Within r²SCAN, antifluorite potassium oxide (Fm-3m) is found to have a density of 2.43 g/cm³, an energy above competing phases of -206 meV/atom and a cohesive energy of 2.68 eV/atom. In the lab, it shows a density of 2.32 g/cm³ (cubic, 298 K) and a cohesive energy of 2.72 eV per atom (heats of formation).
UScAl4 (F-43m) was studied in GGA-PBE, where its formation energy equals -0.22 eV per atom.
RbNb3O2N4 (Cmcm) was studied in r2SCAN+rVV10, where its net magnetic moment equals 0.00 μB per atom.
Within r2SCAN+U, Ni4O5 (C2/m) is found to have a volume of 9.8 Å³ per atom.
Within r2SCAN+D4, YGaTe2 (P-3m1) is found to have a volume of 31.7 Å³ per atom.
Within r2SCAN+U+rVV10, Na2MnO4 (Cmcm) (remark: the magnetic order is undecided) is found to have a net magnetic moment of 0.14 μB per atom.
Sr2LuSbO6 (R-3) was studied in G0W0 with the Bethe-Salpeter equation (from r2SCAN) (remark: estimated for the indirect exciton, with the direct one at 5.92 eV), where its computed optical gap by G0W0 and the Bethe-Salpeter equation equals 5.67 eV.
Within r²SCAN, TaNiB2 (Pnma) is found to have a bulk modulus of 302 GPa.
Within HSE, β-indium monoselenide is found to have a computed least direct gap of 1.07 eV. Experimentally, InSe (P63/mmc) has a band gap of 1.34 eV (12 K, photoluminescence).
AuBe5-type ZrNi5 (F-43m) was studied in r²SCAN, where its net magnetic moment equals 0.26 μB per atom.
GeB2O5 (C2221) was studied in GGA-PBE, where its volume equals 15.2 Å³ per atom.
Within r²SCAN, RbInH2 (Pmma) is found to have a formation energy of -0.21 eV per atom.
Within GGA-PBE, RbAu4In2 (I4/mcm) is found to have a net magnetic moment of 0.00 μB per atom.
Within r²SCAN, Rb2MnPdF6 (Fm-3m) is found to have a net magnetic moment of 0.30 μB per atom.
Within HSE, MgPtF6 (R-3) is found to have a volume of 13.0 Å³ per atom.
Within r2SCAN0, tetragonal Ruddlesden-Popper Sr3Hf2O7 is found to have a volume of 14.5 Å³ per atom.
sodium yttrium sulfide (NaYS2) (R-3m) was studied in r²SCAN, where its density equals 3.23 g/cm³, its energy above competing phases equals -163 meV/atom and its cohesive energy equals 4.92 eV/atom.
Within r2SCAN+rVV10, Li2RuCuAs2 (P4/nmm) is found to have a density of 5.76 g/cm³, an energy above competing phases of 39 meV/atom, a cohesive energy of 3.85 eV/atom and a states at Fermi level of 0.32 per eV per atom.
BaAcScHfO6 (P-1) was studied in r²SCAN, where its computed band gap equals 4.52 eV.
SrBr2·2H2O (C2/m) was studied in r2SCAN+rVV10, where its density equals 2.88 g/cm³, its energy above competing phases equals 53 meV/atom and its cohesive energy equals 3.72 eV/atom.
Within GGA-PBE, IrBe (P213) is found to have a net magnetic moment of 0.00 μB per atom.
Within r2SCAN+U+rVV10, ZnCo2MnO4 (Pmn21) is found to have a net magnetic moment of 0.12 μB per atom.
KLi6IrO6 (R-3m) was studied in r²SCAN (remark: the magnetic order is undecided), where its net magnetic moment equals 0.14 μB per atom.
Within r2SCAN+rVV10, ThMnPN (P4/nmm) is found to have a net magnetic moment of 0.00 μB per atom.